DFT results

r2SCAN+rVV10 gives ScPt2Si (space group Cmcm) an E_f of -1.21 eV per atom.
DFT (r2SCAN) predicts that MoW₇ (space group #166) has a degree of elongation of the equilibrium particle shape of 1, a Wulff shape flatness of 1, an average surface energy γ_avg of the Wulff particle of 3.59 J/m^2, an energy of formation of a 5 nm nanocrystal of 0.440 eV per atom and a Wadell sphericity of the Wulff polyhedron of 0.96.
the study of doping limits (r2SCAN, against HSE06's band edges) gives Sc₂CaO₄ (space group #62) a depth of the n-type pinning level below the bottom of the conduction band of -0.03 eV and a VBM-referenced Fermi energy at the hole-doping limit of 0.65 eV.
DFT (r2SCAN) gives the (0001) surface of Ti6ZnSb (space group P-6m2) a γ_surf of 1.62 J/m^2.
DFT (r2SCAN) predicts that YMn7O12 (space group Im-3) has an E_f of -2.29 eV per atom.
r2SCAN+D4 gives As₃Te₂Se (space group #164) a cell volume per atom of 25.5 Å^3/atom.
hybrid DFT (HSE06) gives Ti₂Ga₂Mg₂O₉ (space group #165) (no spin) a computed VBM–CBM gap of 4.76 eV.
r2SCAN+rVV10 predicts that the GaSc₃N (110) surface (space group #221) has a workfunction of 2.81 eV.
DFT-PBEsol predicts that the Zn₃Zr₃N (111) surface (space group #227) has a γ_surf of 1.88 J/m^2.
DFT (r2SCAN) predicts that the Ir₂Hf (100) surface (space group #65) has a γ_surf of 2.75 J/m^2.
r2SCAN+rVV10 predicts that the TaZr₅Si₄ (211) surface (space group #83) has a γ_surf of 2.34 J/m^2.
DFT (r2SCAN) predicts that the In₃Sr₇N₂ (010) surface (space group #65) has a γ_surf of 0.61 J/m^2.
hybrid DFT (HSE06) predicts that AgKTe (space group #129) has a computed VBM–CBM gap of 1.67 eV.
As measured, CaGe3 (I4/mmm) has a band gap of 0 eV (a metal, no gap). DFT (r2SCAN) predicts that CaGe₃ (space group #139) has a computed VBM–CBM gap of 0.00 eV.
hybrid DFT (HSE06) gives Cd2ZnS3 (space group Cc) a computed E_g^dir of 2.44 eV.
DFT (r2SCAN) predicts that Ti₅Si₄ (space group #62) has a K_0 of 150 GPa.